compound & symmetry & system & theory & result & experimental value \\
\hline
Te & P3121 & at 4 GPa & DFT-PBEsol & density ρ 7.284 g/cm^3; mean nearest-neighbour (NN) spacing 2.910 angstrom; shortest interatomic distance involving Te 2.910 angstrom & Te (hexagonal-rhombohedral, metallic, P3121) at ambient pressure: density = 6.24 g/cm³ \\
wurtzite InSb & No. 186 & - & DFT-PBEsol & density ρ 5.669 g/cm^3; mean nearest-neighbour (NN) spacing 2.821 angstrom; lattice parameter a 4.599 angstrom; unit-cell edge length c 7.566 angstrom; mean distance d$_{avg}$ of the 4 nearest atoms from the Sb site 2.823 angstrom & InSb (F-43m): density = 5.77 g/cm³ (300 K); InSb (P63mc): a = 4.571, c = 7.522 Å (nanostructure, X-ray diffraction) \\